Simulation summary

Task: estimate the r2SCAN+SOC result for a (100)-oriented surface of thallium zinc fluoride (Tl₂ZnF₄) in #139 (10.3 Å film).
Answer: γ_surf 0.4 J/m2

Q: What does EAM (force field) give for Ta4W5Mo in P4/mmm?
A: The cell volume per atom is 17 Å^3/atom.

Task: estimate the N12 result for the (110) surface of Sc3Ru2Ga in P4/mmm (9.1 Å film).
Answer: vacuum work function 3.7 eV

Task: estimate the rev-vdW-DF2 result for a neutral Al vacancy (next to 1 Al, 2 As and 4 Sb) in Al2AsSb in Cm (32-atom cell, from the pure elements) (remark: doubtful: it includes the strain energy of another functional's geometry).
Answer: formation energy E_f 0.6 eV

Task: estimate the r²SCAN result for Tl substituting for Zn in ZnGaAlS4 in I-4 (1 in 5) (remark: doubtful).
Answer: calculated widest gap in the density of states around E_F 1.508 eV

Q: What does GGA-PBEsol give for a neutral Al-site vacancy (V_Al) in lithium aluminum selenide in #33 (32-atom cell)?
A: The net μ_spin per cell is 1 μB and the largest local magnetic moment (spin contribution) is 0.256 μB.

Q: What does GGA-PBEsol give for TlHfS₂Cl in #11 (remark: doubtful)?
A: The hole effective mass m_h* harmonically averaged over directions is 1.060 m_e.

Task: estimate the HSE result for a neutral O interstitial in IrPd3 in I4/mmm (32-atom cell).
Answer: DOS within ~0.4 eV of E_F 0.869 states/eV per atom

Task: estimate the r²SCAN result for a Se-on-Te substitution (Se_Te) (next to 2 Hg and 2 Mg) in magnesium mercury telluride (MgHg₂Te₃) in #8 (1 in 18).
Answer: substitution energy -0.4 eV

Task: estimate the r²SCAN result for a Tl-on-In substitution (Tl_In) in D022 Pd₃In (1 in 8).
Answer: DOS within ~0.4 eV of E_F 0.479 states/eV per atom

Task: estimate the rVV10 result for orthorhombic copper germanate (remark: not the ground state).
Answer: cell volume per atom 12 Å^3/atom
Measurements on it find a volume of 11.98 Å³/atom (diffraction).

Q: What does GGA-PBEsol give for a (010)-oriented surface of vanadium tantalum oxide (VTaO₄) in #14 (7.0 Å film)?
A: The DOS within ~0.2 eV of E_F is 0.551 states/eV per atom, the near-E_F spin polarization is 90.37 % and the largest local magnetic moment (spin contribution) is 1.682 μB.

Q: What does MACE-MPA-0 (machine-learned potential) give for a neutral Te-on-Sr antisite defect (Te_Sr) (next to 2 Bi and 4 Te) in strontium bismuth telluride (Sr₄BiTe₃) in #221 (32-atom cell, from the pure elements)?
A: The formation energy E_f is 3.5 eV.

Q: What does PET-OMat-S+D3(BJ) (machine-learned potential) give for KNaCdSnS₄ in #82?
A: The stiffness matrix element C11 is 68.77 GPa, the stiffness matrix element C12 is 28.95 GPa, the stiffness matrix element C13 is 21.02 GPa, the stiffness matrix element C33 is 23.63 GPa and the stiffness matrix element C44 is 12.05 GPa.

Task: estimate the rVV10 result for a freestanding sheet of scandium indium tin fluoride (ScInSnF₆) in #143 (2 layers) (remark: doubtful).
Answer: ionization energy 7.7 eV

Task: estimate the r²SCAN result for a (101)-oriented surface of Ca-Cu-Zn compound CaCu₄Zn₂ in #139 (3.9 Å film).
Answer: vacuum work function 4.3 eV

Task: estimate the r²SCAN result for a Bi-on-vanadium substitution (Bi_V) in A15 V₃Pt in #223 (1 in 24).
Answer: DOS within ~0.4 eV of E_F 1.063 states/eV per atom

Task: estimate the MS-B86bl result for a Mn-on-Ta substitution (Mn_Ta) in cubic Laves phase TaCr₂ (1 in 8).
Answer: substitution energy 0.7 eV

Task: estimate the r²SCAN result for a neutral Se vacancy in MgZn5S5Se in P3m1 (48-atom cell, from the pure elements).
Answer: formation energy E_f 3.8 eV

Task: estimate the MACE-MPA-0 (machine-learned potential) result for the Ni-Cd compound NiCd₃ in #221.
Answer: cell volume per atom 18 Å^3/atom

Task: estimate the r2SCAN+rVV10 result for an Ir-on-Ge substitution (Ir_Ge) in β-germanium nitride (1 in 18) (remark: doubtful: it includes the strain energy of another functional's geometry).
Answer: substitution energy 4.6 eV

Q: What does r²SCAN give for a neutral Mo-site vacancy (V_Mo) (site 4 of 4) in Ti-Nb-Mo compound TiNbMo₆ in #38 (32-atom cell, from the pure elements)?
A: The formation energy E_f is 3.3 eV.

Q: What does r2SCAN+SOC give for a sheet of NbSeTe in R3m (1 layer)?
A: The DOS within ~0.2 eV of E_F is 0.965 states/eV per atom.

Q: What does r2SCAN+SOC give for a neutral Mg-on-Ga antisite defect (Mg_Ga) in Mg-Y-Pd-Ga compound Mg₃Y₃PdGa₂ in #157 (27-atom cell, from the pure elements) (remark: doubtful: it includes the strain energy of another functional's geometry)?
A: The formation energy E_f is 2.0 eV.

Q: What does GGA-PBEsol give for a neutral Hf-site vacancy (V_Hf) in HfGe₃O₈ in #10 (48-atom cell, from the pure elements) (remark: doubtful)?
A: The formation energy E_f is 15.3 eV.

Q: What does HSE give for a Cd-on-Mg substitution (Cd_Mg) in magnesium rhodium boride (MgRh₃B) in #5 (1 in 6)?
A: The DOS within ~0.4 eV of E_F is 0.514 states/eV per atom.

Task: estimate the HISS result for the (100) surface of CaCO3-IIIb in P-1 (8.7 Å film).
Answer: electron affinity (EA) 0.8 eV

Q: What does r²SCAN give for a (110)-oriented surface of yttrium bismuth sulfide (Y₅Bi₄S) in #87 (6.8 Å film)?
A: The ⟨d_NN⟩ is 2.977 angstrom, the separation of the film's two opposite outermost atomic planes is 5.763 angstrom and the shortest nearest-neighbor distance is 2.707 angstrom.

Task: estimate the HSEsol result for a (100)-oriented surface of Sc₅Sb₄S in #139 (6.0 Å film).
Answer: vacuum work function 4.0 eV

Q: What does PET-OMAD-S (machine-learned potential) give for the Mg-Zr-Pd compound MgZrPd₂ in #123?
A: The stiffness matrix element C44 is 50.96 GPa and the VRH Poisson's ratio is 0.376.

Task: estimate the MACE-MPA-0 (machine-learned potential) result for ZnCdSn2As4 in P1.
Answer: heat of formation -0.2 eV per atom

Q: What does LDA (VWN) give for the Y-Sc-Pd compound YScPd in #189?
A: The DOS within ~0.2 eV of E_F is 1.216 states/eV per atom.